Compound; Space group; Case; experimental value; Method; Result
Nb4AlSnC2; P-6m2; -; -; PET-OMAD-S (machine-learned potential); lowest optical phonon at the zone centre (negative if imaginary) 74.18 cm⁻¹
Ge2Bi2S2Te3; R3m; -; -; r2SCAN+rVV10; lowest optical phonon at the zone centre (negative if imaginary) 30.03 cm⁻¹
PdNi2S4; Cmmm; -; -; PET-MAD-S 1.6 (machine-learned potential); lowest optical phonon at the zone centre (negative if imaginary) 92.86 cm⁻¹
Ag2PbSiS3Se; P1; -; -; r²SCAN; lowest optical phonon at the zone centre (negative if imaginary) 32.65 cm⁻¹
Sn3Si2Ge; Imm2; (001) plane strained biaxially by -1%; -; PET-OMat-S+D3(BJ) (machine-learned potential); lowest optical phonon at the zone centre (negative if imaginary) 56.55 cm⁻¹
ordered In0.4Al0.6P; I-4m2; -; -; vdW-DF3-opt2; lowest optical phonon at the zone centre (negative if imaginary) 54.75 cm⁻¹
rock-salt calcia; Fm-3m; (111) plane strained biaxially by -1%; -; r²SCAN; lowest optical phonon at the zone centre (negative if imaginary) 301.2 cm⁻¹
BaO; P63/m; -; BaO (Fm-3m): thermal conductivity 2.3 W/(m K) (300 K), thermal conductivity 3 W/(m K) (ceramic, 298 K), thermal conductivity 3 W/(m K) (300 K, experimental value quoted from Landolt-Börnstein); r²SCAN; "lowest optical phonon at the zone centre (negative if imaginary) 37.17 cm⁻¹; mean lattice thermal conductivity at 300 K 2.616 W/(m K); lattice thermal conductivity across the c axis at 300 K 1.638 W/(m K); lattice thermal conductivity along the c axis at 300 K 4.572 W/(m K); mean lattice thermal conductivity at 300 K with a single isotope of each element 2.622 W/(m K)"
Ru2YP2; I4/mmm; -; -; r²SCAN; lowest optical phonon at the zone centre (negative if imaginary) 95.94 cm⁻¹
In3ScO6; R3; -; -; SevenNet-0 (machine-learned potential); lowest optical phonon at the zone centre (negative if imaginary) 122.2 cm⁻¹
PtPdTi6; Pm-3; (110) plane strained biaxially by +2.25%; -; PET-OMat-S (machine-learned potential); lowest optical phonon at the zone centre (negative if imaginary) 115.7 cm⁻¹
Zn6CdS7; R3m; shear strain of +1.8% between the [11-20] and [0001] directions; -; PET-OMat-S (machine-learned potential); lowest optical phonon at the zone centre (negative if imaginary) 32.25 cm⁻¹